Computed values

crystal, symmetry, system, functional, remark, result, expt.
BaMg3, #194, -, HSE06 hybrid DFT, -, density of states within about 0.2 eV of the Fermi level 0.845 states/eV per atom, -
La2PdGa10, #139, -, vdW-DF3-opt1, doubtful: it includes the strain energy of another functional's geometry, formation energy -0.5 eV per atom, -
Zn4S2SeTe, #82, "neutral Li interstitial defect, 32-atom supercell, elemental reference states", PET-OMat-S+D3(BJ) (machine-learned potential), -, formation energy -0.2 eV, -
fluorite-type FeSi2 (1 1 0), -, 5.7 Å thick, DFT (PBEsol), -, work function 4.9 eV, "FeSi2 (Cmce): work function 4.7 eV (film, ultraviolet photoelectron spectroscopy)"
In3Ga2Sn2 (1 0 0), #12, 15.3 Å thick, r2SCAN meta-GGA, doubtful, work function 4.0 eV, -
RhCo, P-3m1, "(10-10) surface, 4.5 Å film", r2SCAN meta-GGA, doubtful: this method may have relaxed the cell to another structure than the given one, density of states within about 0.2 eV of the Fermi level 1.027 states/eV per atom; spin polarisation near the Fermi level -37.75 %; largest spin moment on one atom 2.127 μB, -
YFeC, #131, "neutral Y vacancy, 24-atom supercell", DFT-LDA, -, density of states within about 0.4 eV of the Fermi level 0.884 states/eV per atom; spin polarisation near the Fermi level -45.79 %; net spin moment of the cell 12.18 μB; largest spin moment on one atom 2.099 μB, -
Sc2In3N5, #160, "neutral Sc vacancy (site 2 of 2), 30-atom supercell", HSE06 hybrid DFT, -, net spin moment of the cell 3 μB; largest spin moment on one atom 0.593 μB, -
Tl2Hg3Se4, #15, "Se-site As (site 1 of 2), 1 in every 16 substituted", SG4, doubtful: it includes the strain energy of another functional's geometry, substitution energy 1.4 eV, -
Ta6CoC3S6, #12, "neutral C vacancy (site 1 of 2), 32-atom supercell, elemental reference states", r²SCAN+rVV10, doubtful: it includes the strain energy of another functional's geometry, formation energy 2.5 eV, -
Ti4Pt3NiGe4, #115, -, HSE06 hybrid DFT, -, calculated widest gap near the Fermi level 1.027 eV; calculated gap between filled and empty levels 1.027 eV, -
Mg2Rh5AlB2, #127, -, HSE06 hybrid DFT, -, density of states within about 0.4 eV of the Fermi level 0.220 states/eV per atom, -
Hg2Zn3SeTe4 (11-20), #160, 6.5 Å thick, N12, -, electron affinity 3.8 eV, -
ScNbSi, #129, -, HSE06 hybrid DFT, -, density of states within about 0.2 eV of the Fermi level 0.682 states/eV per atom, -
TiTaO4 (0 1 0), #13, 5.6 Å thick, HSE06 hybrid DFT, -, calculated band gap 2.2 eV, -
AlNbC2, #166, -, DFT (PBEsol), -, density of states within about 0.2 eV of the Fermi level 0.189 states/eV per atom; mean Fermi velocity 6.736 10⁵ m/s, -